According to HSE06@PBE, cubic Ba2CaWO6 has a theoretical band gap of 4.61 eV. In experiments on Ba2CaWO6 (I4/m), the band gap is 3.6 eV (powder, diffuse reflectance).
At the r²SCAN level, rock-salt LaP (+2.4% biaxial strain parallel to (001)) shows an energy difference ΔE with respect to the unstrained lattice of 16.97 meV/atom and a mean biaxial stress (tension positive) of 3.883 GPa.
At the PET-OMat-S (machine-learned potential) level, monoclinic GeSi5N8 (Pm) (uniaxial [100] strain of +1%) shows a volume per atom of 11.0 A^3/atom.
At the DFT-LDA level, trigonal MgZnO2 (P3m1) (+3% (0001) biaxial strain, out-of-plane dimension fixed) shows a mean nearest-neighbour (NN) spacing of 1.993 Å, a d_min(O–first shell) of 1.986 Å and a largest O–ligand distance in the first coordination shell of 2.007 Å.
According to DFT-LDA, a sheet of MoReS4 has a density of states within about 0.2 eV of the Fermi energy of 0.555 states/eV per atom.
According to GGA-PBEsol, tetragonal BaSc2ZrO6 (P4/mmm) has an average electron effective mass of 0.75 m0.
At the PET-OMAD-S (machine-learned potential) level, cubic MgCuSn (F-43m) shows a ΔHf of -0.20 eV/atom.
At the PET-OMat-S (machine-learned potential) level, orthorhombic ZrTiSi2 (Pmn21) (-2.4% biaxial strain parallel to (001)) shows an energy difference ΔE with respect to the unstrained lattice of 18.22 meV/atom and a mean biaxial stress (tension positive) of -7.739 GPa.
At the r2SCAN+rVV10 level, monoclinic NiN6H12O4 (C2/m) (uniaxial [010] strain of +3.6%) shows a length of lattice vector a of 10.34 Å, a lattice parameter b of 6.820 Å, a lattice parameter c of 5.743 Å, a mass density of 1.976 g/cc, a mean nearest-neighbour (NN) spacing of 1.128 Å and a d_min(H–first shell) of 1.020 Å. In experiments on NiN6H12O4 (C2/m), a = 10.628, b = 6.887, c = 5.974 Å (single crystal, 295 K, single-crystal X-ray diffraction, on the paper's own axes). In experiments on unstrained NiN6H12O4 (trans, monoclinic, C2/m), the density is 1.82 g/cm³ (295 K).
At the GGA-PBEsol level, L11 NiCu shows a density of states within about 0.2 eV of the Fermi energy of 0.852 states/eV per atom, a mean Fermi speed of 3.478 10⁵ m/s and a total energy with respect to the P4/mmm structure of -37.49 meV/atom.
According to MACE-MPA-0 (machine-learned potential), tetragonal SrAl2SnO6 (P4/mmm) has a volume per atom of 10.9 A^3/atom.
According to r²SCAN, rhombohedral Ti2RuFeO6 (R3) has a maximum local spin moment of 3.676 μ_B.
At the r²SCAN level, B2 HfCo shows a shear modulus (VRH average) of 85.28 GPa, an E_Hill of 215.9 GPa, a C11 of 274.6 GPa, a C12 of 93.22 GPa, a C44 of 81.84 GPa and a maximum local spin moment of 1.415 μ_B.
At the rVV10 level, WPtSe4 (P2/m) (at 1 GPa) shows a volume per atom of 22.1 A^3/atom.
At the PET-OMat-S (machine-learned potential) level, orthorhombic ZrCoSi2 (Pmn21) shows a ΔHf of -0.64 eV/atom.
According to RPBE, monoclinic GeSiO4 (P21/c) (uniaxial [010] strain of +1%) has an average electron effective mass of 0.35 m0.
At the PET-MAD-S 1.6+D3(BJ) (machine-learned potential) level, monoclinic InTe (C2/m) (remark: doubtful: it relaxed to a cell whose proportions differ from the given one's by over 8%) shows a bulk modulus B of 24 GPa. Experimentally, InTe (I4/mcm) has a bulk modulus of 28.7 GPa (high-pressure diffraction).
According to r²SCAN, monoclinic NiPdSi2 (P21) (+1.5% biaxial strain parallel to (100)) has a length of lattice vector a of 4.395 Å, a lattice parameter b of 4.955 Å, a lattice parameter c of 4.734 Å, a mass density of 7.138 g/cc, a mean nearest-neighbour (NN) spacing of 2.375 Å and a d_min(Pd–first shell) of 2.397 Å.
According to MACE-MPA-0 (machine-learned potential), monoclinic InGa2AlO6 (Cm) (+1.6% biaxial strain parallel to (001)) has an energy difference ΔE with respect to the unstrained lattice of 5.115 meV/atom and a mean biaxial stress (tension positive) of 4.325 GPa.
At the GGA-PBEsol level, orthorhombic ScNbGe2 (Amm2) shows a density of states within about 0.2 eV of the Fermi energy of 0.578 states/eV per atom and a mean Fermi speed of 3.553 10⁵ m/s.
According to r²SCAN, TiO2-II has a volume per atom of 10.3 A^3/atom. In experiments on TiO2 (P42/mnm), the volume is 10.39 Å³/atom (diffraction).
According to PET-MAD-S 1.6 (machine-learned potential), rhombohedral Ga4Al3N3As4 (R3m) has a lowest zone-center optical phonon frequency (negative if imaginary) of 39.99 1/cm.
At the PBE+D3(BJ) level, trigonal MgB2Cl8 (P-3m1) (remark: without LO-TO splitting) shows a top zone-centre optical mode of 755 1/cm.
At the GGA-PBEsol level, tetragonal Zn2Mn3O5 (I4/mmm) shows a volume per atom of 10.2 A^3/atom.
According to MACE-MPA-0 (machine-learned potential), trigonal CSi2 (P-3m1) (uniaxial [11-20] strain of +0.75%) has a volume per atom of 12.7 A^3/atom.
At the GGA-PBE level, orthorhombic InGaPAs (Pmm2) shows a length of lattice vector a of 4.110 Å, a lattice parameter b of 4.139 Å, a lattice parameter c of 5.885 Å, a mass density of 4.817 g/cc and a mean nearest-neighbour (NN) spacing of 2.486 Å.
According to GGA-PBE, trigonal AuCu9Ga2 (P3m1) (-0.8% biaxial strain parallel to (0001)) has a (0001) out-of-plane strain of 0.813 %.
At the SevenNet-0 (machine-learned potential) level, Zr2CSe MAX phase shows a bulk modulus B of 134 GPa.
At the rev-vdW-DF2 level, orthorhombic B2Al2N3P (Pmm2) shows a volume per atom of 9.6 A^3/atom.
At the BLYP level, rhombohedral Hg4ZnSe5 (R3m) (-0.5% biaxial strain parallel to (0001)) shows an energy difference ΔE with respect to the unstrained lattice of 0.494 meV/atom and a mean biaxial stress (tension positive) of -0.456 GPa.
According to revPBE+D3(BJ), monoclinic NaP2BiSe6 (P21) (remark: doubtful: the k-points may have missed a band edge, or a crossing of bands) has an average electron effective mass of 1.33 m0.
At the GGA-PBE level, monoclinic Zr5Nb2N7 (C2/m) shows a mass density of 7.461 g/cc, a mean nearest-neighbour (NN) spacing of 2.239 Å, a length of lattice vector a of 10.64 Å, a lattice parameter b of 3.210 Å, a lattice parameter c of 9.684 Å and an angle between the a and c axes of the conventional cell of 95.35 degrees.